Calculated properties

We ran WC on CoAg2Al2 (R-3m) (spins alternating (0001) planes) and found that its net spin moment is 0.00 μ_B/atom.
When cubic VSi3 (Pm-3n) (at the lattice parameters of VGe3) is calculated with PBE, the net spin moment is 0.35 μ_B/atom.
We ran PBEsol on cubic CaRuO3 (Pm-3m) and found that its net spin moment is 0.31 μ_B/atom.
We ran PBE on GaVCGe (P3m1) (at 1.5 GPa) and found that its net spin moment is 0.18 μ_B/atom.
We ran PBE on L10-ordered iron platinum (+1% biaxial strain parallel to (001)) and found that its net spin moment is 1.67 μ_B/atom. Experiment gives unstrained FePt (P4/mmm) a net moment of 1.7 μB/atom.
When trigonal MnZnO2 (P3m1) (FM spin arrangement) is calculated with PBE+U, the net spin moment is 1.25 μ_B/atom.
We ran LDA (VWN) on L12 CuNi3 (at a pressure of 4 GPa) (remark: doubtful) and found that its net spin moment is 0.31 μ_B/atom.
We ran r2SCAN+rVV10 on orthorhombic TiV2NbO8 (Cmm2) (sheared by +3% between the [001] and [100] axes) and found that its net spin moment is 0.25 μ_B/atom.
We ran PBEsol on tetragonal Mn2CuNiIn8 (P422) and found that its net spin moment is 0.01 μ_B/atom.
When orthorhombic Fe2CoPt (Pmm2) is calculated with PBE+rVV10L, the net spin moment is 1.95 μ_B/atom.
When hexagonal MnPtGa (P63/mmc) is calculated with PBEsol, the net spin moment is 1.21 μ_B/atom. Measurements on MnPtGa (P63/mmc) find a saturation moment per atom of 0.8767 μB (Ni2In type, powder, 4 K, VSM magnetometry).
We ran HSEsol on monoclinic Pb2HfRuO6 (C2/m) and found that its net spin moment is 0.20 μ_B/atom.
We ran PBE+D3(BJ) on WVS2Te2 (P3m1) (+4.5% biaxial strain in the (0001) plane, other dimensions held) and found that its net spin moment is 0.12 μ_B/atom.
We ran PBEsol on hexagonal CsVBr3 (P63/mmc) (+3% (0001) biaxial strain, out-of-plane dimension fixed) and found that its net spin moment is 0.60 μ_B/atom.
We ran PBE+U on tetragonal Cs2CaV4O12 (P4/mmm) and found that its net spin moment is 0.00 μ_B/atom.
We ran PBE on tetragonal Be12Fe (I4/mmm) (at the lattice parameters of Be12Ti) and found that its net spin moment is 0.02 μ_B/atom.
When EuSnN2 (P3m1) (+1.6% biaxial strain in the (0001) plane) is calculated with r2SCAN, the net spin moment is 1.64 μ_B/atom.
When cubic Zr3VO8 (Pm-3m) (at a pressure of 4 GPa) is calculated with HSE06, the net spin moment is 0.08 μ_B/atom.
When tetragonal Ba4SrMn5O15 (P4/mmm) is calculated with PBE+U, the net spin moment is 0.67 μ_B/atom.
When trigonal MnZnOS (P3m1) (ε_[0001] = -2.25%, uniaxial) is calculated with PBE+U, the net spin moment is 1.25 μ_B/atom.
When tetragonal CoSbO4 (I-4m2) (+0.8% biaxial strain parallel to (100)) is calculated with PBE (remark: doubtful), the net spin moment is 0.17 μ_B/atom.
We ran PBE on rhombohedral Y4Ni9Ga5 (R-3m) and found that its net spin moment is 0.00 μ_B/atom.
We ran vdW-DF-cx on monoclinic CrPtS4 (P2/m) (+3% (100) biaxial strain, out-of-plane dimension fixed) and found that its net spin moment is 0.42 μ_B/atom.
When CoAg2Al (P3m1) (at 5 GPa) is calculated with LDA (remark: doubtful), the net spin moment is 0.27 μ_B/atom.